Computed values

compound & space group & case & measured & method & remark & result \\
\hline
Li & #229 & - & shear modulus 4.2 GPa (β (bcc, A2)), Young's modulus 11.5 GPa (bcc), C11 14 GPa, C12 11.4 GPa (bcc, 298 K), C44 8.8 GPa (bcc, 298 K) & DFT (LDA) & - & density of states within about 0.4 eV of the Fermi level 0.491 states/eV per atom; shear modulus (Hill average) 4.17 GPa; Young's modulus (Hill average) 11.46 GPa; elastic constant C11 15.96 GPa; elastic constant C12 14.92 GPa; elastic constant C44 11.51 GPa \\
Pt2AgZn & Pmmm & neutral H interstitial, under +1% of biaxial strain in the (100) plane ({100} on the underlying tetragonal axes), 32-atom cell & - & r2SCAN+SOC & - & density of states within about 0.4 eV of the Fermi level 0.325 states/eV per atom \\
Re$_{36}$SeN$_{11}$ & #155 & - & - & BLYP & - & density of states within about 0.4 eV of the Fermi level 0.436 states/eV per atom \\
Al$_{6}$N$_{5}$P & #156 & neutral interstitial Li, supercell of 36 atoms & - & DFT-PBEsol & - & density of states within about 0.4 eV of the Fermi level 0.140 states/eV per atom \\
intermetallic NbV$_{3}$ & #225 & - & - & DFT-PBE & - & density of states within about 0.4 eV of the Fermi level 1.624 states/eV per atom; highest zone-centre vibration of the computed cell 248.2 cm⁻¹; Drude plasma energy (mean over directions) 7.342 eV; resistivity times mean free path, ρλ (mean over directions) 3.874 10⁻¹⁶ Ω m²; energy of mixing from V and Nb in the Im-3m structure 48.74 meV/atom \\
intermetallic Co$_{9}$Pd$_{5}$ & #156 & Fe atom occupying a Co lattice site (site 4 of 9), doped with 11.1% iron & - & DFT (LDA) & - & density of states within about 0.4 eV of the Fermi level 1.166 states/eV per atom; spin polarisation near the Fermi level -49.66 %; net spin moment of the cell 17.6 μB; largest spin moment on one atom 2.506 μB \\
ordered NbAs$_{0.25}$P$_{0.75}$ & #5 & Si atom occupying a P lattice site (site 1 of 2), doped with 16.7% silicon & - & DFT-PBEsol & doubtful: the average over energy may be far from the value at the Fermi level itself, and can even change the other way & density of states within about 0.4 eV of the Fermi level 0.357 states/eV per atom \\
intermetallic Ti$_{2}$CuAl$_{3}$ & #8 & - & - & DFT (LDA) & - & density of states within about 0.4 eV of the Fermi level 0.725 states/eV per atom \\
intermetallic MoRu$_{3}$ & #194 & - & - & revPBE & - & density of states within about 0.4 eV of the Fermi level 0.955 states/eV per atom \\
Ti$_{2}$CN & #166 & P atom occupying a C lattice site, 1/7 substitution & - & DFT-PBE & - & density of states within about 0.4 eV of the Fermi level 0.329 states/eV per atom \\
Heusler LiPd$_{2}$Ge & - & - & - & DFT (LDA) & - & density of states within about 0.4 eV of the Fermi level 0.468 states/eV per atom \\
hafnium nitride (Hf$_{4}$N$_{3}$) & #69 & - & - & DFT (LDA) & - & density of states within about 0.4 eV of the Fermi level 0.453 states/eV per atom \\
ordered Si$_{0.5}$Sn$_{0.5}$ & #119 & Ga atom occupying a Sn lattice site (next to 2 Si and 2 Sn), doped with 6.67% gallium & - & DFT-PBE & - & density of states within about 0.4 eV of the Fermi level 0.151 states/eV per atom \\
TiSeS & P-3m1 & - & - & GFN1-xTB (tight binding) & doubtful: it relaxed to a cell whose proportions differ from the given one's by over 8% & density of states within about 0.4 eV of the Fermi level 0.770 states/eV per atom \\
TiVSiGe & #25 & In atom occupying a Si lattice site, doped with 12.5% indium & - & DFT-PBE & - & density of states within about 0.4 eV of the Fermi level 0.726 states/eV per atom \\
Na$_{2}$Ti$_{2}$Sb$_{2}$O & #139 & neutral Na-on-Ti antisite defect, supercell of 35 atoms & - & DFT-PBEsol & - & density of states within about 0.4 eV of the Fermi level 0.407 states/eV per atom \\
KLi3 & Fm-3m & - & - & DFT-PBEsol & - & density of states within about 0.4 eV of the Fermi level 0.613 states/eV per atom; Drude plasma energy (mean over directions) 4.970 eV; resistivity times mean free path, ρλ (mean over directions) 14.41 10⁻¹⁶ Ω m² \\
intermetallic Li$_{2}$AgIn & #216 & - & - & DFT-PBEsol & - & density of states within about 0.4 eV of the Fermi level 0.332 states/eV per atom \\
titanium platinum aluminum arsenide (Ti$_{2}$Pt$_{2}$AlAs) & #31 & - & - & DFT-PBEsol & - & density of states within about 0.4 eV of the Fermi level 0.569 states/eV per atom \\
osbornite (TiN) & - & - & - & PW91 & - & density of states within about 0.4 eV of the Fermi level 0.419 states/eV per atom \\
thorium copper hydride (ThCu$_{2}$H$_{2}$) & #191 & neutral vacant H site, supercell of 30 atoms & - & DFT (LDA) & - & density of states within about 0.4 eV of the Fermi level 0.489 states/eV per atom \\
hafnium tantalum carbide (HfTaC$_{2}$) & #123 & neutral Hf-on-Ta antisite defect, supercell of 32 atoms & - & DFT-r2SCAN & - & density of states within about 0.4 eV of the Fermi level 0.203 states/eV per atom \\
HfTaSSe$_{3}$ & #8 & - & - & PBE+D3(BJ) & - & density of states within about 0.4 eV of the Fermi level 0.350 states/eV per atom \\
fcc Al & - & - & plasma energy 14.98 eV, product of resistivity and mean free path 7.6 10⁻¹⁶ Ω m² (single crystal, by Fuchs' model, residual resistivity against thickness) & DFT-PBE & - & density of states within about 0.4 eV of the Fermi level 0.423 states/eV per atom; Drude plasma energy (mean over directions) 12.48 eV; resistivity times mean free path, ρλ (mean over directions) 4.998 10⁻¹⁶ Ω m² \\
zinc carbide (Zn$_{2}$C) & #58 & Co atom occupying a Zn lattice site, 1/16 substitution & - & AM05 & - & density of states within about 0.4 eV of the Fermi level 0.200 states/eV per atom \\
ordered TiSi$_{0.875}$Ge$_{0.125}$ & #12 & Ga atom occupying a Si lattice site (site 3 of 4), 1/14 substitution & - & DFT (LDA) & - & density of states within about 0.4 eV of the Fermi level 0.602 states/eV per atom \\
tantalum niobium carbide (TaNbC) & #156 & neutral vacant Nb site, supercell of 27 atoms & - & DFT-PBE & - & density of states within about 0.4 eV of the Fermi level 0.458 states/eV per atom \\
PtSeTe & #156 & - & - & rev-vdW-DF2 & - & density of states within about 0.4 eV of the Fermi level 0.331 states/eV per atom \\
intermetallic Co$_{2}$Cu & #164 & - & - & DFT-PBEsol & - & density of states within about 0.4 eV of the Fermi level 0.917 states/eV per atom; spin polarisation near the Fermi level -53.30 %; largest spin moment on one atom 1.580 μB \\
MnTiP2 & P-3m1 & Se substituting for P, 12.5% Se & - & DFT-PBE & - & density of states within about 0.4 eV of the Fermi level 0.717 states/eV per atom; spin polarisation near the Fermi level -13.03 %; net spin moment of the cell 10.67 μB; largest spin moment on one atom 2.404 μB \\
intermetallic PdAu & #166 & neutral interstitial H, supercell of 32 atoms & - & DFT-PBE & - & density of states within about 0.4 eV of the Fermi level 0.593 states/eV per atom \\
Hf$_{2}$CSn MAX phase & - & Zr atom occupying a Hf lattice site, doped with 6.25% zirconium & - & DFT-PBE & doubtful & density of states within about 0.4 eV of the Fermi level 0.313 states/eV per atom \\